formula & symmetry & case & observed & theory & remark & result \\
\hline
orthorhombic Nb11W & No. 71 & +0.75% axial strain in the [010] direction & - & DFT-r2SCAN & - & lattice constant a 4.616 angstrom; cell parameter along the b axis 9.372 angstrom; unit-cell parameter c 9.890 angstrom; density 9.360 g/cm3; nearest-neighbor distance averaged over all atoms 2.823 angstrom; shortest W nearest-neighbour distance 2.815 angstrom \\
hexagonal NbVNi6 & No. 187 & - & - & DFT-PBEsol & - & lattice constant a 5.006 angstrom; unit-cell parameter c 4.185 angstrom; density 9.069 g/cm3; nearest-neighbor distance averaged over all atoms 2.474 angstrom \\
DyAgCu4 & F-43m & -2% biaxial strain in the (111) plane & unstrained DyAgCu4 (AuBe5 type, F-43m): a = 7.112 Å (powder, X-ray diffraction) & DFT-PBEsol & - & lattice constant a 6.985 angstrom; density 10.24 g/cm3; nearest-neighbor distance averaged over all atoms 2.578 angstrom; shortest Ag nearest-neighbour distance 2.864 angstrom; distance from silver to the furthest atom in its first coordination sphere 3.082 angstrom; lattice strain Δd/d0 of the (111) planes 2.008 % \\
scheelite-type YVO4 & I41/a & at 3 GPa & YVO4 (I41/a) at ambient pressure: a = 5.04, c = 11.24 Å (powder, X-ray diffraction); YVO4 (zircon, I41/amd) at ambient pressure: density = 4.23 g/cm³ (single crystal) & DFT-HSE06 & - & lattice constant a 4.992 angstrom; unit-cell parameter c 11.11 angstrom; density 4.891 g/cm3; nearest-neighbor distance averaged over all atoms 1.814 angstrom; shortest O nearest-neighbour distance 1.709 angstrom; distance from oxygen to the furthest atom in its first coordination sphere 1.709 angstrom \\
monoclinic ordered ZrPtS3.5Se0.5 & No. 8 & under 4 GPa & - & DFT-r2SCAN & - & lattice constant a 11.59 angstrom; cell parameter along the b axis 7.346 angstrom; unit-cell parameter c 7.198 angstrom; density 6.033 g/cm3; nearest-neighbor distance averaged over all atoms 2.432 angstrom; avg. NN distance at the Pt site (6 neighbors) 2.422 angstrom \\
tetragonal WPd7 & No. 139 & under 3 GPa & - & DFT-r2SCAN & - & lattice constant a 3.914 angstrom; unit-cell parameter c 15.42 angstrom; density 13.06 g/cm3; nearest-neighbor distance averaged over all atoms 2.712 angstrom; shortest Pd nearest-neighbour distance 2.694 angstrom; distance from palladium to the furthest atom in its first coordination sphere 2.824 angstrom \\
orthorhombic Sn2Te2Se & No. 36 & -2.25% axial strain in the [100] direction & - & DFT-PBEsol & - & lattice constant a 4.052 angstrom; cell parameter along the b axis 23.94 angstrom; unit-cell parameter c 5.959 angstrom; density 6.569 g/cm3; nearest-neighbor distance averaged over all atoms 2.907 angstrom; shortest Se nearest-neighbour distance 2.783 angstrom \\
tetragonal MnCu4S5 & No. 82 & - & - & DFT-r2SCAN & - & lattice constant a 8.215 angstrom; unit-cell parameter c 5.267 angstrom; density 4.386 g/cm3; nearest-neighbor distance averaged over all atoms 2.250 angstrom \\
monoclinic Nb2WSiGe5 & No. 5 & - & - & DFT-r2SCAN & - & lattice constant a 4.884 angstrom; cell parameter along the b axis 8.532 angstrom; unit-cell parameter c 6.696 angstrom; density 9.056 g/cm3; nearest-neighbor distance averaged over all atoms 2.611 angstrom; conventional unit cell angle β 90.11 degrees \\
rhombohedral Li3SbS3 & No. 148 & (0001) in-plane biaxial strain of +2% & - & DFT-r2SCAN & - & lattice constant a 7.252 angstrom; density 2.656 g/cm3 \\
tetragonal Zr2CoNiBi2 & No. 115 & - & - & DFT-r2SCAN & - & lattice constant a 4.393 angstrom; unit-cell parameter c 6.210 angstrom; density 9.951 g/cm3; nearest-neighbor distance averaged over all atoms 2.668 angstrom \\
rhombohedral MnO & No. 166 & (0001) in-plane biaxial strain of -2.4% & unstrained MnO (NaCl type, rhombohedrally distorted, R-3m): a = 4.45 Å; unstrained MnO (cubic, Fm-3m): density = 5.37 g/cm³ (298 K) & DFT-PBEsol & - & lattice constant a 3.071 angstrom; unit-cell parameter c 7.491 angstrom; density 5.775 g/cm3; nearest-neighbor distance averaged over all atoms 2.169 angstrom; shortest O nearest-neighbour distance 2.169 angstrom; distance from oxygen to the furthest atom in its first coordination sphere 2.169 angstrom \\
rhombohedral CH6BF4N3 & No. 160 & - & a = 7.452, c = 9.105 Å (diffraction) & HSE06+D3 & doubtful: the pseudopotential, basis or grid may have caused an error & lattice constant a 7.372 angstrom; unit-cell parameter c 8.559 angstrom; density 1.816 g/cm3 \\
BaSrNi6 & R-3m & - & - & DFT-r2SCAN & - & lattice constant a 4.059 angstrom; unit-cell parameter c 31.23 angstrom; density 6.449 g/cm3; nearest-neighbor distance averaged over all atoms 2.480 angstrom; shortest Sr nearest-neighbour distance 2.809 angstrom; distance from strontium to the furthest atom in its first coordination sphere 2.809 angstrom \\
triclinic C14H14B2N2O12Pt & No. 2 & under 4.5 GPa & - & r2SCAN+D3(BJ) & - & lattice constant a 3.269 angstrom; cell parameter along the b axis 9.740 angstrom; unit-cell parameter c 12.09 angstrom; density 2.768 g/cm3; nearest-neighbor distance averaged over all atoms 1.147 angstrom; shortest C nearest-neighbour distance 1.075 angstrom \\
cubic Kr & No. 225 & under 8 GPa & Kr (fcc, Fm-3m) at ambient pressure: a = 5.68 Å (82 K), density = 2.826 g/cm³ (solid) & HSE06+D3 & - & lattice constant a 4.879 angstrom; density 4.792 g/cm3; nearest-neighbor distance averaged over all atoms 3.450 angstrom; shortest Kr nearest-neighbour distance 3.450 angstrom; distance from krypton to the furthest atom in its first coordination sphere 3.450 angstrom; relative volume variation -46.76 % \\
monoclinic C6H8As2 & No. 14 & under 8 GPa & - & r2SCAN+D3(BJ) & - & lattice constant a 5.118 angstrom; cell parameter along the b axis 4.613 angstrom; unit-cell parameter c 11.83 angstrom; density 2.953 g/cm3; nearest-neighbor distance averaged over all atoms 1.218 angstrom; shortest H nearest-neighbour distance 1.083 angstrom \\
AsS2 & C2/m & - & - & HSE06+D3 & - & lattice constant a 12.30 angstrom; cell parameter along the b axis 3.673 angstrom; unit-cell parameter c 6.823 angstrom; density 3.284 g/cm3; nearest-neighbor distance averaged over all atoms 2.162 angstrom; conventional unit cell angle β 114.2 degrees \\
Ag4Co3IrTe8 & R-3m & - & - & DFT-r2SCAN & - & lattice constant a 7.727 angstrom; unit-cell parameter c 23.86 angstrom; density 7.354 g/cm3; nearest-neighbor distance averaged over all atoms 2.597 angstrom \\
triclinic C28H24N2O4S4 & No. 2 & - & - & HSE06+D3 & - & lattice constant a 4.773 angstrom; cell parameter along the b axis 11.04 angstrom; unit-cell parameter c 12.81 angstrom; density 1.502 g/cm3; nearest-neighbor distance averaged over all atoms 1.200 angstrom \\
hexagonal Sc3RuCo2Ga3 & No. 189 & - & - & DFT-PBEsol & - & lattice constant a 7.038 angstrom; unit-cell parameter c 3.205 angstrom; density 6.801 g/cm3; nearest-neighbor distance averaged over all atoms 2.591 angstrom \\
BaCaTi2O6 & Amm2 & - & - & DFT-r2SCAN & - & lattice constant a 7.818 angstrom; cell parameter along the b axis 5.578 angstrom; unit-cell parameter c 5.617 angstrom; density 5.004 g/cm3; nearest-neighbor distance averaged over all atoms 2.039 angstrom \\
orthorhombic WRuIr2O8 & No. 35 & +1% axial strain in the [100] direction & - & DFT-r2SCAN & - & lattice constant a 6.520 angstrom; cell parameter along the b axis 6.578 angstrom; unit-cell parameter c 6.156 angstrom; density 10.03 g/cm3; nearest-neighbor distance averaged over all atoms 1.955 angstrom; shortest Ru nearest-neighbour distance 1.964 angstrom \\
trigonal TiCrAlC & No. 164 & - & - & DFT-r2SCAN & - & lattice constant a 2.952 angstrom; unit-cell parameter c 13.07 angstrom; density 4.677 g/cm3; nearest-neighbor distance averaged over all atoms 2.185 angstrom \\